Simulation summary

Task: estimate the PBEsol result for WAlB3 [Cm].
Answer: average distance from the W site to its 11 nearest neighbors 2.389 Å

Q: What does rigid-ion Morse (force field) give for MgO?
A: The bulk elastic modulus is 169 GPa.
When it is measured, the bulk modulus is 159.9 GPa.

Task: estimate the PET-OMat-S (machine-learned potential) result for ordered In0.75Al0.25N [Pm].
Answer: formation enthalpy -0.3 eV/atom

Task: estimate the PBE result for TaMn2 [P63/mmc] (remark: doubtful).
Answer: maximum site-projected spin moment 0.444 μB

Task: estimate the PBEsol result for InBAl2N4 [P-42m].
Answer: mass density 4.786 g/cm³, mean distance to the closest neighbouring atom 1.770 Å, lattice parameter a 4.375 Å, c-axis lattice parameter 4.271 Å and average distance from the B site to its 4 nearest neighbors 1.649 Å

Q: What does r2SCAN give for VNbC2 [P-6m2]?
A: The average DOS within approximately ±0.2 eV of the Fermi level is 0.520 states/eV per atom and the mean magnitude of the group velocity on the Fermi surface is 3.925 10⁵ m/s.

Task: estimate the PBE0@PBE result for Zn3SiO5 [P4/nmm] (+1% biaxial strain in the (001) plane).
Answer: computed smallest valence-to-conduction band gap at the same k-point 4.117 eV

Q: What does r2SCAN give for SnSTe [P3m1]?
A: The average DOS within approximately ±0.4 eV of the Fermi level is 0.258 states/eV per atom.

Task: estimate the rSCAN result for rock-salt ScN [Fm-3m] (remark: without LO-TO splitting).
Answer: highest Γ-point phonon frequency 319 1/cm
Experimentally, ScN (Fm-3m) has a highest zone-centre phonon of 340.7 cm⁻¹ (film, spectroscopic ellipsometry).

Q: What does vdW-DF-C09 give for ZrSnSe4 [P-3m1]?
A: The volume per atom is 25 Å³ per atom.

Task: estimate the GW (G0W0 from PBE) result for CsPbI3 [Pm-3m] (on the lattice of RbPbI3).
Answer: computed energy gap 1.9 eV

Q: What does PW91 give for Ba2ZrTiO6 [Pmm2] (-3% biaxial strain in the (001) plane) (remark: doubtful)?
A: The harmonic average of the effective mass of holes over crystal directions is 1.357 mₑ.

Task: estimate the revPBE result for LaYO3 [P3m1] (remark: doubtful: it includes the strain energy of another functional's geometry).
Answer: formation enthalpy -3.3 eV/atom

Task: estimate the PBEsol result for HfTiZr2O8 [C222].
Answer: volume per atom 13 Å³ per atom

Task: estimate the r2SCAN+D3(BJ)-ATM result for TaIrO4 [P2_1/c] (at 5 GPa).
Answer: volume per atom 10 Å³ per atom

Task: estimate the HSE06@PBE result for LiAlF4 [Cmmm].
Answer: computed energy gap 9.9 eV

Task: estimate the PBE result for InBAs2 [P-4m2].
Answer: computed energy gap 0.0 eV

Task: estimate the r2SCAN result for ordered ZnS0.25Se0.75 [P-6m2] (remark: doubtful: two programs disagree under PBEsol).
Answer: c-axis lattice parameter 12.72 Å

Q: What does PBEsol give for B2NP [P-3m1]?
A: The computed energy gap is 0.0 eV.

Task: estimate the modified Tersoff (force field) result for 4H-Si [P6_3/mmc] (+1% biaxial strain in the (11-20) plane).
Answer: total energy per atom referenced to zero strain 2.654 meV per atom and ⟨σ_∥⟩ (tension positive) 2.059 GPa

Q: What does r2SCAN+rVV10 give for GaB5N3P3 [Amm2]?
A: The computed smallest valence-to-conduction band gap at the same k-point is 0.794 eV.

Task: estimate the MACE-MPA-0 (machine-learned potential) result for In2GaAlS6 [Cm].
Answer: polycrystalline shear modulus in the Voigt-Reuss-Hill approximation 24.65 GPa, Hill-averaged Young's modulus 64.58 GPa, Poisson's ratio (Voigt–Reuss–Hill average) 0.310, v_L (polycrystal) 4.748 km s⁻¹, transverse wave speed c_T in a polycrystalline solid 2.492 km s⁻¹ and Debye temperature from elastic constants 297.5 K

Task: estimate the PBEsol result for HfZrTi2O8 [P2].
Answer: total (electronic + ionic) dielectric constant 24

Q: What does PBEsol give for ordered Sn0.5Ge0.5Te [R-3m] (+1.2% biaxial strain in the (0001) plane)?
A: The volume per atom is 29 Å³ per atom.